First-principles data

cubic perovskite caesium niobate
functional: DFT-LDA
volume: 13.4 Å³ per atom
measured: CsNbO3 (P21/c): volume 18.67 Å³/atom (diffraction)